Calculations on Bi2CaO3S (Cm) with DFT (PBEsol) yield a static permittivity of 19.

With DFT (PBEsol), we obtain for Ag2BeS4Sn (I-42m) a bulk modulus of 70 GPa.

Calculations on BiCsTe2 (R3m) with DFT (PBEsol) yield a shear modulus (Hill average) of 13.81 GPa, a Young's modulus (Hill average) of 35.39 GPa, an elastic constant C11 of 41.63 GPa, an elastic constant C12 of 17.50 GPa and an elastic constant C13 of 19.12 GPa.

With rev-vdW-DF2, we obtain for MoPtRhTa (Pmmm) a volume of 15 Å³ per atom.

Calculations on Co5Pd (P-3m1) (at 15 gigapascals) with PBEsol+DMFT yield a calculated band gap of 0.0 eV.

With DFT (PBEsol), we obtain for ordered MgSb0.25As1.75 (P1) an energy of formation of -0.2 eV per atom.

Calculations on Ga2GeZr (I4/mmm) with DFT (PBEsol) yield a resistivity times mean free path, ρλ (mean over directions) of 10.74 10⁻¹⁶ Ω m², a resistivity times mean free path, ρλ (in the basal plane) of 10.90 10⁻¹⁶ Ω m², a resistivity times mean free path, ρλ (along c) of 10.45 10⁻¹⁶ Ω m², a Poisson's ratio (Hill average) of 0.296, a longitudinal speed of sound in a polycrystal of 4.847 km/s and a transverse speed of sound in a polycrystal of 2.608 km/s.

With DFT (PBEsol), we obtain for Br5ClCs2Zr (Cm) a bulk modulus of 11 GPa.

When HfSi2 (Cmcm) is measured, the volume is 16.23 Å³/atom (diffraction). With HISS, we obtain for hafnium disilicide (P6222) a volume of 16 Å³ per atom.

With PET-OMat-S (machine-learned potential), we obtain for In2LaZn (P4/mmm) (remark: without LO-TO splitting) a top optical phonon of 141 cm⁻¹.

With DFT (PBEsol), we obtain for SrBiAsO6 (P312) (-1.2% biaxial strain in the (0001) plane) an energy relative to the unstrained cell of 3.500 meV/atom and a mean in-plane stress, positive in tension of -3.324 GPa.

Calculations on Hg4ZnS4Se (R3m) with PBEsol+D3(BJ) yield an energy of formation of -0.3 eV per atom.

With PET-MAD-S 1.6 (machine-learned potential), we obtain for ordered Zn0.5Hg0.5Te0.5Se0.5 (Cm) a volume of 29 Å³ per atom.

Calculations on Ca2CuSr (P4mm) (lattice parameters set to SrCa2Au values) with r2SCAN meta-GGA yield a resistivity at 300 K of 23 μΩ cm.

Experiment gives unstrained Y2S3 (monoclinic, P21/m) a band gap of 2.58 eV. Calculations on Y2S3 (C2/m) (on the lattice of Sc2S3) with HSE06 hybrid DFT yield a calculated smallest direct gap of 2.331 eV.

With LDA (VWN), we obtain for MgPb2S4Sn (P2/m) (+2.4% strain along [100], no Poisson relaxation) a calculated band gap of 0.0 eV.